Calculated properties

Compound & Space group & System & measured & Theory & Remark & Result \\
\hline
NbMoO4 & I-4m2 & (100) surface, 7.9 Å film & - & PET-OMAD-S (machine-learned potential) & - & surface energy σ 1.21 J m⁻² \\
CoIn$_2$Sc$_3$ & P4/mmm, No. 123 & (110) slab, 4.5 Å film & - & r2SCAN meta-GGA & - & mean nearest-neighbor separation 2.814 Å; film thickness measured between the outermost atomic centers 2.398 Å; minimum nearest-neighbour distance 2.538 Å \\
S$_{10}$Ta$_2$W$_3$ & Cm, No. 8 & two-dimensional structure, 1 layer & - & r²SCAN+D3(BJ) & - & E$_{form}$ -1.01 eV per atom \\
AlIn$_2$Mn$_3$ & P2/m, No. 10 & - & - & r2SCAN meta-GGA & - & magnetic moment per atom 1.77 μB per atom \\
Cu$_6$Pt$_5$Zn & Immm, No. 71 & - & - & r2SCAN meta-GGA & - & cell length a 3.834 Å; length of lattice vector b 7.267 Å; lattice constant c 11.47 Å; mass per unit volume 14.78 g/cm^3; mean nearest-neighbor separation 2.605 Å; minimum nearest-neighbour distance 2.577 Å \\
Ag$_2$BiBr$_6$Na & R3, No. 146 & platinum-for-sodium substitution (PtNa), 1 in 4 & - & r2SCAN meta-GGA & - & energy of substitution 5.14 eV \\
Al$_3$Fe$_2$Ir & P4/mmm, No. 123 & (110) slab, 8.2 Å film & - & DFT (PBEsol) & - & vacuum work function 4.82 eV \\
AlCa$_5$Ga$_2$ & Fmmm, No. 69 & zinc-for-gallium substitution (ZnGa), 1 in 8 & - & r²SCAN+SOC & - & near-Fermi-level density of states (DOS, window half-width ≈ 0.4 eV) 0.755 states/eV per atom \\
MgRh$_4$TiZn$_2$ & P4/mmm, No. 123 & - & - & r2SCAN meta-GGA & - & near-Fermi-level density of states (DOS, window half-width ≈ 0.4 eV) 0.390 states/eV per atom \\
Bi$_2$PdSn$_3$Sr$_3$ & P-62m, No. 189 & - & - & MACE-MPA-0 (machine-learned potential) & - & V/N 30.8 Å3/atom \\
Pd$_5$ScSi & P4/mmm, No. 123 & neutral scandium interstitial (Sc$_\text{i}$), 28-atom cell, from the pure elements & - & DFT (PBEsol) & - & defect formation energy -0.77 eV \\
BiO$_3$Y & Pna2$_1$, No. 33 & - & - & DFT (PBEsol) & - & m$_e$* 1.44 m_e \\
Ca$_2$Ni$_3$Pt & R-3m, No. 166 & barium-for-calcium substitution (BaCa), 1 in 8 & - & HSE06 hybrid DFT & - & near-Fermi-level density of states (DOS, window half-width ≈ 0.4 eV) 0.437 states/eV per atom \\
Ag$_2$CuIn$_4$ & C2/m, No. 12 & (100) slab, 11.9 Å film & - & HSE06 hybrid DFT & - & calculated energy gap 0.00 eV \\
Pt$_3$W & Pmmn, No. 59 & (100) slab, 9.1 Å film & - & MS-B86bl & - & near-Fermi-level density of states (DOS, window half-width ≈ 0.2 eV) 0.762 states/eV per atom \\
Ba$_2$F$_6$Mg & I4/mmm, No. 139 & (100) slab, 8.0 Å film & - & DFT (PBEsol) & - & valence band maximum below the vacuum level 7.28 eV \\
GaLaSe$_2$ & Pm, No. 6 & - & - & HSEsol & - & calculated largest eigenvalue gap in the neighborhood of the Fermi level 0.750 eV; calculated ε(lowest unoccupied) − ε(highest occupied) 0.750 eV \\
AlCrHfRu & F-43m, No. 216 & - & - & r²SCAN+SOC & doubtful: the gap is so narrow that the bands may be inverted & m$_e$* 0.40 m_e \\
BBaRh & P4/nmm, No. 129 & - & - & r²SCAN+SOC & doubtful: it includes the strain energy of another functional's geometry & E$_{form}$ -0.47 eV per atom \\
CdZn2Se2Te & Cm & Cl substituting for Se (next to 4 Zn), 1 in 12 & - & DFT (PBEsol) & doubtful & energy of substitution 1.04 eV \\
Ca$_2$Cu$_2$Ga & C2/c, No. 15 & (010) slab, 11.1 Å film & - & HSE06 hybrid DFT & - & near-Fermi-level density of states (DOS, window half-width ≈ 0.2 eV) 0.473 states/eV per atom \\
B20 GeRu & - & lithium-for-ruthenium substitution (LiRu), 1 in 16 & - & MACE-MPA-0 (machine-learned potential) & - & energy of substitution -0.24 eV \\
Ba$_2$Mg$_3$Pt$_2$ & C2/m, No. 12 & - & - & r2SCAN meta-GGA & - & near-Fermi-level density of states (DOS, window half-width ≈ 0.2 eV) 0.453 states/eV per atom \\
Hf3Zr2CN4 & I4mm & (110) surface, 4.5 Å film & - & r2SCAN meta-GGA & - & near-Fermi-level density of states (DOS, window half-width ≈ 0.2 eV) 0.475 states/eV per atom \\
BiNbO$_4$ & C2/c, No. 15 & (010) slab, 16.8 Å film & BiNbO4 (P-1): optical gap = 3.36 eV (at an unstated temperature, by diffuse reflectance, on a polycrystal) & HISS+SOC & - & calculated E$_g$^dir 3.977 eV \\
F$_3$GeK & P2$_1$/m, No. 11 & (010) slab, 11.2 Å film & - & DFT-LDA & - & valence band maximum below the vacuum level 6.21 eV \\
Al$_2$NiTa & P4/mmm, No. 123 & (110) slab, 6.0 Å film & - & TASK & - & vacuum work function 4.33 eV \\
Zr3CrAl2C2 & P3m1 & neutral Zr vacancy (site 2 of 3), 32-atom cell & - & PBEsol+DMFT & - & max. long-lived d moment (PM state) 1.905 Bohr magnetons; largest instantaneous d-shell moment m$_{inst}$ 2.582 Bohr magnetons \\
MoNb$_2$V & Fm-3m, No. 225 & (110) slab, 11.2 Å film & - & DFT-LDA & - & near-Fermi-level density of states (DOS, window half-width ≈ 0.2 eV) 1.218 states/eV per atom \\
CuGa$_3$Ir$_4$ & I4/mmm, No. 139 & (100) slab, 6.4 Å film & - & r2SCAN meta-GGA & - & vacuum work function 5.01 eV \\
Nb$_2$ScSi$_2$ & P4/mbm, No. 127 & neutral missing niobium atom (VNb), 30-atom cell & - & r2SCAN meta-GGA & - & near-Fermi-level density of states (DOS, window half-width ≈ 0.4 eV) 0.564 states/eV per atom \\
MgS$_4$Se$_2$Zn$_5$ & Cm, No. 8 & indium-for-zinc substitution (InZn) (site 4 of 5), 1 in 10 & - & HSE06 hybrid DFT & doubtful: it includes the strain energy of another functional's geometry & energy of substitution 2.06 eV \\